DFT results

manganese(II) hydrogen carbonate (Mn(HCO₃)₂) in Pbca / r2SCAN+U+rVV10 / volume: 9.6 Å³/atom
Tl4BrCl3 in Pmmm / HSE06 / calculated electronic band gap: 2.47 eV
Hg₃Te₂At₂ in R-3m / HSE06 / calculated min. direct gap: 2.03 eV
FrTlGeBr6 in F-43m / HSEsol / magnetization M: 0.00 Bohr magnetons per atom
LiBF4 in I41/a / HSE06 / formation energy from the elements: -3.08 eV per atom; vs experiment: LiBF4 (P3121): formation enthalpy = -1843 kJ/mol (298.15 K, National Bureau of Standards critical evaluation of thermochemical measurements)
potassium metaphosphate (KPO₃) in Pnma / DD-r2SCANH / calculated electronic band gap: 9.75 eV
AgOsO3 in C2/m / r2SCAN / density: 8.48 g cm⁻³ / E_hull (compound itself excluded from the hull): 61 meV/atom / cohesive energy of the solid: 4.69 eV per atom
monoclinic FeNbO4 in P2/c, element: Li / r2SCAN+U / mean binding energy of lithium in the interstices: 2.06 eV per atom / mean lithium intercalation potential: 2.06 V / volume expansion upon Li insertion: 11.4 % / inserted Li per f.u.: 1 / decomposition energy after filling with lithium (negative if stable): 58 meV/atom
BaZnBr₄ in I4₁/amd / r2SCAN+rVV10 / magnetization M: 0.00 Bohr magnetons per atom
CsHg₂Br₅ in I4/mcm / r2SCAN+rVV10 / formation energy from the elements: -0.88 eV per atom
Cu₃SnI₆ in P312 / r2SCAN+rVV10 / density: 5.66 g cm⁻³ / E_hull (compound itself excluded from the hull): 38 meV/atom / cohesive energy of the solid: 2.73 eV per atom
Zn4FeScO7 in P3m1 / r2SCAN+U / density: 5.20 g cm⁻³ / E_hull (compound itself excluded from the hull): 20 meV/atom
HeCoF₃ in I4/mcm / r2SCAN+U / magnetization M: 0.00 Bohr magnetons per atom
Li₂CrCl₂F₂ in Fdd2 / r2SCAN+U / density: 2.59 g cm⁻³ / E_hull (compound itself excluded from the hull): 57 meV/atom
FeBe₃ in Pm-3m / r2SCAN, harmonic / lowest Γ-point optical phonon frequency (r2SCAN, negative if imaginary): 445 cm-1 / maximum Γ-point phonon frequency ω_max (r²SCAN, no non-analytic term correction): 600 cm-1 / minimum r2SCAN phonon frequency at cell-doubling zone-boundary points (negative if imaginary): 220 cm-1 / frequency of the most unstable phonon mode from r2SCAN (negative, or 0 if all modes are stable): 0 cm-1 / maximum phonon wavenumber at the r2SCAN level: 630 cm-1 / avg. phonon freq. (DFT, r2SCAN): 440 cm-1
Ni₂TlBi₂Sb in P6₃/mmc, no spin / r2SCAN / shear modulus of elasticity: 20 GPa / modulus of elasticity in tension: 55 GPa
RbReN₃Cl₅ in Immm / r2SCAN+rVV10 / formation energy from the elements: -0.96 eV per atom
RbLi₂YF₆ in Pmn2₁ / r2SCAN / density: 4.09 g cm⁻³ / E_hull (compound itself excluded from the hull): 72 meV/atom / cohesive energy of the solid: 4.92 eV per atom
A15 W₃Si / PBE / formation energy from the elements: -0.05 eV per atom
KCuO in Cmcm / HSE06 / calculated electronic band gap: 2.38 eV
Tl2GeS3 in P-1 / r2SCAN / magnetization M: 0.00 Bohr magnetons per atom
Sn₂Mo₃O₈ in Cm / r2SCAN+rVV10 / magnetization M: 0.00 Bohr magnetons per atom
Zr₄Ru₄Ir₃As₆ in I4/mmm / PBE / formation energy from the elements: -0.63 eV per atom
LiLa₂TaO₆ in R-3 / G₀W₀@r2SCAN, before the exciton / one-shot GW bandgap before subtracting the exciton binding energy: 6.79 eV
LiNi₂ZnB₂ in P6₂22 / r2SCAN / magnetization M: 0.00 Bohr magnetons per atom
LaAuS₂ in P2₁/c / r2SCAN / formation energy from the elements: -1.61 eV per atom
Pb₂CuFeO₄ in C2/c / r2SCAN / largest site-resolved magnetic moment: 3.82 μ_B / magnetization: 0.00 T / E(lowest non-FM order) − E(FM): -170 meV per magnetic atom
NdSn₄Sb₄ in R-3m / PBEsol (remark: 4f levels left out) / calculated electronic band gap: 0.00 eV
NaMnB₂O₅ in P-1 / r2SCAN+U / magnetization M: 0.44 Bohr magnetons per atom
Ca₂Zn₂SnN₄ in R-3m / HSE06 / calculated electronic band gap: 1.95 eV
MgFeMoO4 in Imma / r2SCAN+U / formation energy from the elements: -2.18 eV per atom
LiCoMnF₆ in P4₂nm, transition: Néel / r2SCAN+U fit to orders, Monte Carlo / antiferromagnetic ordering temperature T_N by total-energy mapping: 57 K